Li1 Mg1 Sn1 in F-43m, cubic | DFT-PBE | lowest zone-center optical phonon frequency (negative if imaginary): 146.3 cm^-1
CuPt-ordered InGaSb2 in R3m, +2% biaxial strain in the (11-20) plane | PET-OMat-S (machine-learned potential) | V/N: 34 Å³ per atom
BiSbSeTe2, sheet, +1.5% biaxial strain in its plane | WC (remark: doubtful) | EA: 4.4 eV
C2 Hf1 Si1 in R3m, rhombohedral | HSE06+D3(BJ)-ATM | theoretical min. direct gap: 2.058 eV
chromium(III) vanadate in Cmmm, orthorhombic | MACE-MPA-0 (machine-learned potential) | V/N: 10 Å³ per atom [observed: CrVO4 (Cmcm): volume 11.38 Å³/atom (diffraction)]
silver(I) phosphide in Pmm2, orthorhombic | DFT-PBEsol | V/N: 16 Å³ per atom
O6 Pb2 Sn1 Ti1 in Pmm2, orthorhombic, uniaxial ε_[100] = +1%, ε_⊥ = 0 | DFT-PBE | electron effective mass: 0.62 m_0
tetragonal perovskite lead(II) titanate, -0.8% strain applied along the [001] axis | DFT-PBE | strain-induced change in total energy: 0.171 meV atom⁻¹ | uniaxial stress (+ tensile, − compressive): -0.214 GPa
Ir1 Si4 Ti3 in Pm, monoclinic | DFT-r2SCAN | near-Fermi-level density of states (DOS, window half-width ≈ 0.2 eV): 0.486 states/eV per atom
niobium(V) fluoride in I4/m, tetragonal | PBE+rVV10L (remark: doubtful) | electron effective mass: 2.82 m_0
silver(I) nitrite in Imm2, orthorhombic, +1.2% strain applied along the [100] axis | rVV10 | lowest zone-center optical phonon frequency (negative if imaginary): 49.60 cm^-1
NiB in Cmcm, -1.5% uniaxial strain along [001] | PET-MAD-S 1.6 (machine-learned potential) | lowest zone-center optical phonon frequency (negative if imaginary): 191.2 cm^-1
InPtZn in Imma, -1.2% uniaxial strain along [001] | PET-OMat-S (machine-learned potential) | V/N: 18 Å³ per atom
gallium monosulfide in R-3m, rhombohedral, -1.2% biaxial strain parallel to (0001) | r2SCAN+rVV10 | lowest zone-center optical phonon frequency (negative if imaginary): 75.57 cm^-1
ordered AlP0.5As0.5 in R3m, rhombohedral | DFT-PBE | electron effective mass: 0.33 m_0
2H-tungsten(IV) selenide | GFN1-xTB (tight binding) (remark: without LO-TO splitting) | ω_max(Γ): 311 cm^-1 [observed: highest zone-centre phonon 310 cm⁻¹ (resonant Raman scattering)]
lithium metatitanate in C2/c, monoclinic, -1.6% biaxial strain parallel to (001) | DFT-PBE (remark: doubtful) | reciprocal of the direction-averaged inverse hole effective mass: 1.173 m_0
ordered In0.5Al0.25Ga0.25N in Cm, monoclinic, +0.5% biaxial strain parallel to (100) | PET-OMat-S (machine-learned potential) | strain-induced change in total energy: 0.637 meV atom⁻¹ | avg. in-plane stress (+ = tension): 1.502 GPa
lanthanum yttriate in P3m1, trigonal | PET-OMat-S (machine-learned potential) | V/N: 15 Å³ per atom
ordered Hf0.5Zr0.5Si0.5Ge0.5Te4, freestanding sheet, cell parameters taken from HfTiSiGeTe8 | DFT-PBE | average nearest-neighbour interatomic distance: 2.727 angstrom | distance between the outermost atomic planes: 7.492 angstrom | avg. NN distance at the Zr site (8 neighbors): 2.968 angstrom
Ag2Cu7Sn3 in P3m1 | MACE-MPA-0 (machine-learned potential) | formation energy from the elements: 0.1 eV/atom
Al in I4/mmm | EAM (force field) | V/N: 17 Å³ per atom [observed: Al (Fm-3m): volume 16.60 Å³/atom (diffraction)]
ordered AlSe0.5S0.5 in P-6m2, hexagonal, +4.5% (0001) biaxial strain, out-of-plane dimension fixed | r2SCAN+D4 | theoretical min. direct gap: 2.088 eV
Bi4 O4 Se1 Te1 in C2/m, monoclinic, +1.5% strain applied along the [001] axis | DFT-PBE | cell parameter a: 13.20 angstrom | lattice constant b: 3.954 angstrom | lattice parameter c: 8.070 angstrom | density ρ: 9.137 g cm⁻³ | average nearest-neighbour interatomic distance: 2.552 angstrom | shortest O–X distance (X in the first shell): 2.344 angstrom
Co5 Pd3 in Pm, monoclinic | MEAM (force field) | lowest zone-center optical phonon frequency (negative if imaginary): 97.41 cm^-1
Mo1 W1 Zr1 in Imma, orthorhombic, +0.5% biaxial strain parallel to (001) | DFT-PBEsol | maximum first-shell bond length around molybdenum: 2.672 angstrom | lattice strain Δd/d_0 of the (001) planes: -0.552 %
TiSn2S3Se3, sheet, -0.5% uniaxial strain along a shortest lattice vector | DFT-PBEsol | strain-induced change in total energy: 0.204 meV atom⁻¹ | uniaxial stress (tension positive): -0.281 N/m
ordered ZrIn1.5Al1.5 in P-4m2, tetragonal | PET-OMAD-S (machine-learned potential) | lowest zone-center optical phonon frequency (negative if imaginary): 91.01 cm^-1
tetragonal zinc(II) fluoride, +3% strain applied along the [001] axis | DFT (LDA) | V/N: 11 Å³ per atom [observed: unstrained ZnF2 (P42/mnm): volume 11.55 Å³/atom (diffraction)]
Ni3 Pd1 in P-6m2, hexagonal | DFT-r2SCAN (remark: doubtful: it includes the strain energy of another functional's geometry) | formation energy from the elements: 0.1 eV/atom
Cd4 Hg2 S5 Se1 in P3m1, trigonal, +4.5% biaxial strain parallel to (11-20) | HSEsol (remark: doubtful: the step to a band edge, which was taken from another method's bands, may not hold here) | theoretical bandgap: 0.5 eV
As1 Se2 Te1 Y1, freestanding sheet | DFT-PBEsol (remark: doubtful) | EA: 5.7 eV